Calculated properties

Calculations on PbFCl-type SrClF with MS2 yield an atomic volume of 19.7 A^3/atom. Experimentally, SrClF (P4/nmm) has a volume of 19.74 Å³/atom (diffraction). Calculations on CrF₃ (space group R3̄c) with HSE06+D3 (remark: D3 may have made this false; in its own antiferromagnetic order) yield a magnetic moment per atom of 0.00 Bohr magnetons per atom. With DFT-HSE06, we obtain for MnWO4 (space group P2/c) (on the r2SCAN+U structure) a theoretical electronic band gap of 3.34 eV. Calculations on Cu2NiSn (space group Fm-3m) with LAK yield an atomic volume of 14.4 A^3/atom. When it is measured, the volume is 13.26 Å³/atom (diffraction).